At the GGA-PBEsol level, AgYO2 (C2/m, no. 12) (remark: doubtful: it relaxed to a cell whose proportions differ from the given one's by over 8%) shows a hole mass (harmonic mean over directions) of 0.756 m_e, a shear modulus (Hill average) of 31.11 GPa, a Young's modulus (Hill average) of 85.75 GPa, an elastic constant C11 of 177.7 GPa and an elastic constant C12 of 63.62 GPa.

At the r²SCAN level, Sc2Mn3RuSi4 (C222) shows a volume of 15.1 Å³ per atom.

At the r2SCAN+D4 level, Zn4Cd3Se7 (R3m, no. 160) (-1% biaxial strain in the (0001) plane) shows a theoretical band gap of 1.21 eV.

According to GGA-PBEsol, RhGaS (Pmn21) (+2% uniaxial strain along [010]) (remark: without LO-TO splitting) has a highest zone-center phonon of 403 cm⁻¹.

At the HISS+SOC level, ScYC (P2/m, no. 10) (+1.6% uniaxial strain along [010]) shows a theoretical band gap of 0.00 eV.

At the PET-OMAD-S (machine-learned potential) level, In2O3 (C2/m, no. 12) (remark: without LO-TO splitting) shows a highest zone-center phonon of 627 cm⁻¹. In the lab, In2O3 (cubic bixbyite, Ia-3) shows a highest zone-centre phonon of 628 cm⁻¹ (powder, 300 K, Raman scattering).

According to HSE, PbN3Cl (P21/m) (+0.8% uniaxial strain along [001]) has a theoretical smallest direct gap of 3.860 eV.

According to r2SCAN+D3(BJ), Mo3S3Se2Te (Cm, no. 8) (-0.75% biaxial strain in the (001) plane) has a lattice constant a of 16.81 Å, a lattice constant b of 3.251 Å, a lattice constant c of 6.808 Å, a density of 6.219 g/cm³, a mean distance to the nearest neighbour of 2.455 Å and a shortest distance from S to its first shell of neighbours of 2.387 Å.

According to PET-OMAD-S (machine-learned potential), Zn3STe2 (Cc, no. 9) has a formation energy of -0.51 eV per atom.

At the r²SCAN level, ordered Ga0.75Al0.25P0.75Sb0.25 (Amm2, no. 38) shows a hole mass (harmonic mean over directions) of 0.224 m_e.

At the PET-OMat-S (machine-learned potential) level, Cu3Ni (Cmmm, no. 65) shows a volume of 11.5 Å³ per atom.

According to GGA-PBEsol, CuIn2O4 (P4/ncc, no. 130) (on the lattice of Bi2CuO4) (remark: without LO-TO splitting) has a highest zone-center phonon of 493 cm⁻¹.

At the PET-OMAD-S (machine-learned potential) level, SrAgZn2Ga (Imm2) shows a shear modulus (Hill average) of 20.20 GPa, a Young's modulus (Hill average) of 54.23 GPa, a Poisson's ratio (Hill average) of 0.343, a longitudinal speed of sound in a polycrystal of 3.613 km/s, a transverse speed of sound in a polycrystal of 1.768 km/s and an elastic Debye temperature of 216.6 K.

According to HSEsol, HgAgCuSiSeTe3 (P1, no. 1) (on the lattice of NaAgHgSiSeTe3) has a theoretical band gap of 0.94 eV.

According to PET-MAD-S 1.6 (machine-learned potential), PdKCsH2 (I4mm, no. 107) (remark: without LO-TO splitting) has a highest zone-center phonon of 1639 cm⁻¹.

According to GGA-PBEsol, φ-In2Ag (at 2 GPa) (remark: without LO-TO splitting) has a highest zone-center phonon of 186 cm⁻¹.

According to r2SCAN+D3(BJ), ordered CaOBr0.25Cl0.75 (Cm, no. 8) has a theoretical band gap of 3.49 eV.

At the PET-OMAD-S (machine-learned potential) level, ordered In0.8Al0.2P0.8As0.2 (Imm2, no. 44) shows a lowest optical phonon at the zone centre (negative if imaginary) of 46.98 cm⁻¹, a mean lattice thermal conductivity at 300 K of 18.18 W/(m K) and a mean lattice thermal conductivity at 300 K with a single isotope of each element of 18.22 W/(m K).

At the M06-SX level, ordered Mg0.5Zn0.5GeAs2 (Pc, no. 7) shows a theoretical band gap of 1.40 eV.

According to r2SCAN+D3(BJ), Cd3Ca2Se4Te (Cm, no. 8) (+1.5% uniaxial strain along [100]) has a theoretical smallest direct gap of 1.612 eV.

At the DSH level, K2NaIrH6 (Fm-3m) (-0.8% biaxial strain in the (110) plane) shows a theoretical band gap of 5.94 eV.

At the HSE level, AlVTa (Imma, no. 74) shows a theoretical band gap of 0.00 eV.

At the GGA-PBEsol level, SbTeSe4 (P2/m, no. 10) shows a bulk modulus of 45 GPa.

At the GGA-PBEsol level, MgCa5 (P4/mmm, no. 123) shows an elastic constant C33 of 21.15 GPa, an elastic constant C44 of 16.51 GPa, a Drude plasma energy (mean over directions) of 3.691 eV, a Drude plasma energy (in the basal plane) of 3.751 eV, a Drude plasma energy (along c) of 3.567 eV and a resistivity times mean free path, ρλ (mean over directions) of 15.58 10⁻¹⁶ Ω m².